DFT results

1. V4Hf2C5 in R-3m: PET-OMat-S (machine-learned potential) lowest Γ-point phonon frequency excluding acoustic modes (imaginary reported as negative) 89.66 cm-1
2. Hf1 S4 Sn1, nanosheet: HSE06@PBE calculated bandgap energy 1.21 eV
3. Al2 Bi1 Lu1 O6 in P4/mmm: MACE-MPA-0+D3(BJ) (machine-learned potential) lowest Γ-point phonon frequency excluding acoustic modes (imaginary reported as negative) -257.3 cm-1
4. Mn2 Ni1 O6 Sn1 in R3, under biaxial strain of +3% in the (0001) plane, other dimensions fixed: MACE-MPA-0 (machine-learned potential) E$_{strained}$ − E$_{unstrained}$ 25.01 meV per atom, average in-plane stress (tensile positive) 11.22 GPa
5. ordered MoSe$_{1.25}$Te$_{0.75}$ in P3m1, under biaxial strain of +3.6% in the (0001) plane, other dimensions fixed: PET-OMat-S+D3(BJ) (machine-learned potential) E$_{strained}$ − E$_{unstrained}$ 33.22 meV per atom, average in-plane stress (tensile positive) 6.397 GPa
6. As1 Ca1 F1 Zn1 in P$\bar{6}$m2, external pressure of 6 GPa: PET-MAD-S 1.6 (machine-learned potential) mean atomic volume 22.4 Å³/atom
7. Ge1 O8 Si1 Sn2 in Pmmm: HSE06@PBE calculated bandgap energy 3.40 eV
8. ordered Sc$_{0.5}$In$_{0.5}$N in R$\bar{3}$m: r2SCAN meta-GGA low-frequency dielectric constant 40.2
9. Al2 Co1 Cu1 in P4/mmm: PET-OMat-S (machine-learned potential) lowest Γ-point phonon frequency excluding acoustic modes (imaginary reported as negative) 148.6 cm-1
10. rutile germanium(IV) oxide, -3.6% [001] uniaxial strain, lateral dimensions fixed: PBE0@PBE calculated bandgap energy 4.90 eV; vs experiment: unstrained GeO2 (rutile, P42/mnm): optical gap 5.35 eV (direct-allowed transition)
11. ThCr2Si2-type BaNi$_{2}$As$_{2}$, uniaxial strain ∥ [110]: -1.2%: MACE-MPA-0 (machine-learned potential) mean atomic volume 20.2 Å³/atom
12. Al1 Bi2 Fe1 O6 in R3, +2.4% [1$\bar{1}$00] uniaxial strain, lateral dimensions fixed: SevenNet-0 (machine-learned potential) (remark: not the ground state) E$_{strained}$ − E$_{unstrained}$ 3.693 meV per atom, axial stress under uniaxial loading (tensile positive) 4.140 GPa
13. C2 Co1 Mn1 O6 in R$\bar{3}$: GGA-PBEsol bulk modulus B 115 GPa
14. HfO2 in P42/nmc, -3.6% biaxial strain in the (100) plane, other dimensions held: PET-MAD-S 1.6 (machine-learned potential) (remark: without LO-TO splitting) highest phonon wavenumber at q = 0 (without LO–TO splitting) 733 cm-1; vs experiment: unstrained HfO2 (P21/c): highest zone-centre phonon 773 cm⁻¹ (Raman scattering)
15. O6 Si2 Sn1 in C2, external pressure of 1.5 GPa: mBJ calculated min. direct gap 5.882 eV
16. Eu1 Hf1 K1 O6 W1 in F$\bar{4}$3m, external pressure of 6 GPa: GGA-PBEsol largest atomic spin magnetic moment 6.720 μB
17. titanium(IV) oxide in P4$_{2}$/nmc, external pressure of 8 GPa: GFN1-xTB (tight binding) (remark: doubtful: it relaxed to a cell whose proportions differ from the given one's by over 8%) calculated min. direct gap 2.108 eV; vs experiment: TiO2 (anatase, I41/amd) at ambient pressure: smallest direct gap 3.5 eV
18. LiCrVO5 in Pmn21: PBE+U formation energy from the elements -2.16 eV atom⁻¹
19. hcp iridium, (0001) in-plane biaxial strain of -2%: PET-MAD-S 1.6 (machine-learned potential) (remark: without LO-TO splitting) highest phonon wavenumber at q = 0 (without LO–TO splitting) 205 cm-1
20. C1 N5 Ta1 V5 in P3m1: GGA-PBE DOS near E$_{F}$ (about ±0.4 eV) 0.725 states/eV per atom
21. ordered Sn$_{0.5}$Ge$_{0.5}$O$_{2}$ in Cmmm, applied [100]–[001] shear of +2.25%: GGA-PBEsol (remark: without LO-TO splitting) highest phonon wavenumber at q = 0 (without LO–TO splitting) 776 cm-1
22. ordered MoS$_{1.25}$Se$_{0.75}$ in P3m1, (0001) in-plane biaxial strain of +2%: GFN1-xTB (tight binding) (remark: doubtful: it relaxed to a cell whose proportions differ from the given one's by over 8%) E$_{strained}$ − E$_{unstrained}$ 7.827 meV per atom, average in-plane stress (tensile positive) 3.234 GPa
23. LuScSi2O7 in C2/c: r2SCAN meta-GGA lattice constant a 10.29 Å, unit-cell edge length b 8.700 Å, cell length c 6.657 Å, density 4.840 g cm⁻³, average nearest-neighbor distance 1.721 Å, angle between the a and c axes of the conventional cell 116.6 °
24. ordered MoS$_{0.5}$Te$_{1.5}$ in Imm2: HSE06 hybrid DFT calculated min. direct gap 0.983 eV